How well do first-principles methods describe UOs3B2 (P6/mmm)?

Lattice constant c
- calculated, DFT (PBEsol): 2.947 Å
- experiment: 2.976 Å (hexagonal CeCo3B2 type, subcell)

Lattice constant a
- calculated, DFT (PBEsol): 5.509 Å
- experiment: 5.523 Å (diffraction)

Volume
- calculated, DFT (r2SCAN): 13.17 Å³/atom
- calculated, DFT (PBE): 13.27 Å³/atom
- experiment: 13.10 Å³/atom (diffraction)